r2SCAN run on K2BrI (P4/mmm, tetragonal) finished: conduction-band effective mass = 0.37 mₑ
HSE06+D3 run on hafnium zirconium sulfide Hf3ZrS8 (R-3m, rhombohedral), +3.6% [1-100] uniaxial strain finished: conduction-band effective mass = 0.50 mₑ
r2SCAN run on bismuth oxyselenide (Immm, orthorhombic), cell parameters taken from Bi2O2S (remark: doubtful: a control may not isolate what it is meant to, or may not be quite as described) finished: conduction-band effective mass = 0.18 mₑ [measured: unstrained Bi2O2Se (I4/mmm): electron mass 0.37 m_e (along c)]
LDA run on cesium rubidium nickel carbide CsRbNiC2 (P-6m2, hexagonal) (remark: doubtful) finished: conduction-band effective mass = 0.28 mₑ
HSE06 run on sodium cadmium indium chloride NaCdInCl6 (P312, trigonal) finished: conduction-band effective mass = 0.46 mₑ
PBEsol run on Lu4Si3GeO14 (R-3m, rhombohedral) finished: conduction-band effective mass = 0.49 mₑ
HSEsol run on cadmium metasilicate (P21/c, monoclinic), +2% [010] uniaxial strain finished: conduction-band effective mass = 0.38 mₑ
PBEsol run on orthorhombic iron(II) disulfide finished: conduction-band effective mass = 1.47 mₑ